rhombohedral perovskite potassium niobate, -0.8% uniaxial strain along [11-20] by GW (G0W0 from PBE) -> theoretical minimum direct band gap 4.602 eV
GeSiC2 (P3m1), +1% biaxial strain in the (0001) plane by HSE06 hybrid DFT -> theoretical minimum direct band gap 4.189 eV
cubic perovskite calcium titanate, at 8 GPa by DFT (PBEsol) -> theoretical minimum direct band gap 2.342 eV [measured: CaTiO3 (orthorhombic perovskite, Pnma) at ambient pressure: smallest direct gap 3.5 eV (Gamma-Gamma, approximate)]
lead fluorosilicate (PbSiF₆) (#148) by DFT-LDA -> theoretical minimum direct band gap 5.676 eV
ordered Ge₀.₅Sn₀.₅BrI (#160) by HSEsol -> theoretical minimum direct band gap 2.373 eV
GaScO3 (R32) by GW (G0W0 from PBE) -> theoretical minimum direct band gap 5.739 eV
YSc₃GaN₅ (#160) by HSEsol -> theoretical minimum direct band gap 2.272 eV
InGaS2 (P-6m2), at 0.5 GPa by HSE06 hybrid DFT -> theoretical minimum direct band gap 1.950 eV
LaLuTa₂O₈ (#5) by r2SCAN meta-GGA -> theoretical minimum direct band gap 4.636 eV
HfSnSi₂O₈ (#3) by HSE06@PBE -> theoretical minimum direct band gap 5.459 eV
YTaO4 (P21) by AM05 -> theoretical minimum direct band gap 3.351 eV [measured: YTaO4 (C2/c): band gap 5.0 eV (transmittance)]
In2SeS (R3m), -0.75% biaxial strain in the (0001) plane by SCAN -> theoretical minimum direct band gap 0.892 eV
ordered K₀.₅Li₀.₅TaO₃ (#155), at 4 GPa by DFT (PBEsol) -> theoretical minimum direct band gap 2.689 eV
GeTi₂O₆ (#5) by r2SCAN meta-GGA -> theoretical minimum direct band gap 4.370 eV
BiSbSe₃, 2D form by HSE06 hybrid DFT -> theoretical minimum direct band gap 1.540 eV
AlN (P63/mmc), started as NiAs type by GW (G0W0 from PBE) -> theoretical minimum direct band gap 6.232 eV [measured: AlN (F-43m): smallest direct gap 5.93 eV (film, spectroscopic ellipsometry)]
ordered ZnS₀.₅Se₀.₅ (#156) by GW (G0W0 from PBEsol) -> theoretical minimum direct band gap 2.231 eV
fergusonite YNbO4 (C2/c) by HSE06@PBE -> theoretical minimum direct band gap 5.754 eV [measured: optical gap 4.4 eV (luminescence excitation spectrum)]
ordered In₀.₅Al₀.₅N (#187), on the lattice of GaAlN2 by HSE06@PBE -> theoretical minimum direct band gap 3.365 eV [measured: In0.5Al0.5N (alloy, wurtzite, P63mc): optical gap 2.56 eV (film, sputtered on sapphire, degenerate n-type 10^20-10^21 cm-3, Burstein-Moss shifted)]
Ga3AlSb2As2 (Pmm2), +2% biaxial strain in the (100) plane by r2SCAN meta-GGA -> theoretical minimum direct band gap 0.255 eV
ordered Ba₀.₅Sr₀.₅WO₄ (#82), +2.25% biaxial strain in the (001) plane, other dimensions held by HSE06 hybrid DFT -> theoretical minimum direct band gap 5.924 eV
chlorargyrite (silver chloride), +3% biaxial strain in the (110) plane, other dimensions held by GFN1-xTB (tight binding) -> theoretical minimum direct band gap 3.023 eV [measured: unstrained AgCl (Fm-3m): smallest direct gap 5.15 eV (single crystal, direct transition at zone centre)]
In₃GaAl₂N₆ (#8) by DFT (PBEsol) -> theoretical minimum direct band gap 0.767 eV
PbSb₂Te₄ (#166), +1.5% biaxial strain in the (0001) plane by r²SCAN+rVV10 -> theoretical minimum direct band gap 0.378 eV